compound  space group  system  functional  remark  result  lab value
(110)-oriented pyrite-type Se₂Zn surface  -  9.0 Å film  PBE+D3(BJ)  doubtful: it includes the strain energy of another functional's geometry  specific surface energy 0.6 J m⁻²  -
HfSiC2  P3m1  -  DFT-PBEsol  -  compression modulus 176 GPa  -
Mg2ZnO3  P-3m1  (10-10) surface, 7.8 Å film  DFT-PBEsol  doubtful: the gap is so narrow that the bands may be crossed or inverted  calculated smallest direct gap 0.115 eV  -
rhombohedral GaInSe₂  R3m, #160  2D sheet, 3 layers  revTPSS  doubtful  electron affinity (EA) 4.3 eV  -
monoclinic Mo₃Se₅Te  Cm, #8  2D sheet, 1 layer  DFT-r2SCAN  doubtful  ionisation energy 5.3 eV  -
(101̄0)-oriented trigonal C₃HfTa₂ surface  P3̄m1, #164  11.0 Å film  DFT-PBEsol  -  electronic density of states near the Fermi level (within about 0.2 eV) 0.289 states/eV per atom  -
HfC  -  (001) film, about 12 Å thick, with Nb for the outermost Hf  DFT-PBE  -  average distance from each atom to its closest neighbor 2.193 angstrom; vertical height h between the lowest and highest atoms 9.160 angstrom; nearest-neighbour distance from a substitution site to the rest of the slab 2.047 angstrom  -
(001)-oriented rutile O₂Sn surface  P4₂/mnm, #136  4.8 Å film  WC  -  specific surface energy 2.1 J m⁻²  -
rock-salt SnTe  Fm-3m  (001) surface, 9.4 Å film  DFT-HSE06  -  ionisation energy 4.3 eV  -
cubic GaIn₃N₄  Pm3̄m, #221  -  r²SCAN+D4  doubtful: it includes the strain energy of another functional's geometry  E_mix (ref. GaN and InN, both Fm3̄m) 90.28 meV per atom  -
trigonal Si₆Ti₆VW₃  P312, #149  -  DFT-PBE  -  E_f -0.6 eV atom⁻¹  -
tetragonal PbPd₆Zn  P4/mmm, #123  -  DFT-r2SCAN  -  electronic density of states near the Fermi level (within about 0.4 eV) 0.766 states/eV per atom  -
rammelsbergite (As₂Ni)  -  -  DFT (LDA)  -  V/N 16 Å^3/atom  volume 16.29 Å³/atom (diffraction)
YCu2  Imma  -  MACE-MPA-0 (machine-learned potential)  -  V/N 18 Å^3/atom  volume 18.07 Å³/atom (diffraction)
hexagonal N₂NbZr  P6̄m2, #187  neutral vacancy on the Zr sublattice (V_Zr), 36-atom cell, from the pure elements  DFT-PBE  -  formation energy E_f 1.7 eV  -
trigonal N₂SiZn  P3m1, #156  neutral native Si interstitial (Siᵢ), 36-atom cell, from the pure elements  DFT (LDA)  -  formation energy E_f 3.9 eV  -
hexagonal AsI₂KSr₂  P6̄m2, #187  -  HSE06@PBE  -  calculated smallest direct gap 1.696 eV  -
monoclinic Pb₅SSe₄  C2/m, #12  -  DFT-r2SCAN  -  cell length a 7.518 angstrom; unit-cell parameter b 4.339 angstrom; unit-cell parameter c 17.89 angstrom  -
Al₂Ga₃Sb₅  -  (112̄0)-oriented slab, about 9 Å thick ({110} on the underlying cubic axes), with P for the outermost Sb  DFT-PBE  -  average distance from each atom to its closest neighbor 2.480 angstrom; vertical height h between the lowest and highest atoms 6.364 angstrom; nearest-neighbour distance from a substitution site to the rest of the slab 2.362 angstrom  -
hexagonal MnPdSi  P6̄2m, #189  -  DFT-PBE  -  magnetic moment 1.0 Bohr magnetons per atom  -
monoclinic MoNbS₆W  Cm, #8  -  vdW-DF-C09  -  electronic density of states near the Fermi level (within about 0.2 eV) 0.335 states/eV per atom  -
(112̄0)-oriented hexagonal Au₂IrPt surface  P6̄m2, #187  6.9 Å film  DFT (LDA)  -  specific surface energy 1.9 J m⁻²  -
PrOCl  P4/nmm  -  DFT (LDA)  -  cell length a 3.917 angstrom; unit-cell parameter c 6.682 angstrom; density 6.231 g/cm^3; average distance from each atom to its closest neighbor 2.535 angstrom; smallest interatomic separation 2.292 angstrom  a = 4.053, c = 6.799 Å
AlB₂  -  (112̄0)-oriented slab, about 8 Å thick, with W for the outermost Al  DFT-PBEsol  -  workfunction 5.3 eV  -
monoclinic Bi₂InSb₃Te₉  Cm, #8  2D sheet, 1 layer  PBE+D3(BJ)  -  average distance from each atom to its closest neighbor 3.002 angstrom; vertical height h between the lowest and highest atoms 7.533 angstrom; cell length a 4.278 angstrom; unit-cell parameter b 22.20 angstrom  -
cubic AgCl  F4̄3m, #216  -  DFT-PBE  -  V/N 28 Å^3/atom  AgCl (Fm-3m): volume 21.33 Å³/atom (diffraction)
(110)-oriented orthorhombic As₂FeKMn surface  Cmme, #67  9.7 Å film  DFT-PBEsol  -  magnetic moment 0.7 Bohr magnetons per atom  -
VCoSi  -  (110) film, about 12 Å thick (on the ordered crystal's own axes), with Ti for the outermost Si  DFT-PBE  -  workfunction 4.1 eV  -
(001)-oriented MnP-type GeNi surface  -  8.6 Å film  DFT (LDA)  doubtful: it includes the strain energy of another functional's geometry  specific surface energy 1.8 J m⁻²  -
(101̄0)-oriented trigonal C₂NbTa surface  P3̄m1, #164  10.8 Å film  DFT-PBEsol  -  average distance from each atom to its closest neighbor 2.192 angstrom; film thickness t from the outermost nuclear positions 9.303 angstrom; smallest interatomic separation 2.134 angstrom  -
orthorhombic N₂NbTa  Imm2, #44  -  DFT-r2SCAN  -  electronic density of states near the Fermi level (within about 0.2 eV) 0.047 states/eV per atom  -
GeSe₄Sn  -  In substitutional on Ge (In_Ge) in a sheet, 16.7% In  DFT (LDA)  doubtful: the moment doesn't fit the electron count, so bands are partly filled on this k-mesh  calculated largest eigenvalue gap in the neighborhood of the Fermi level 0.239 eV; calculated HOMO-LUMO gap 0.000 eV  -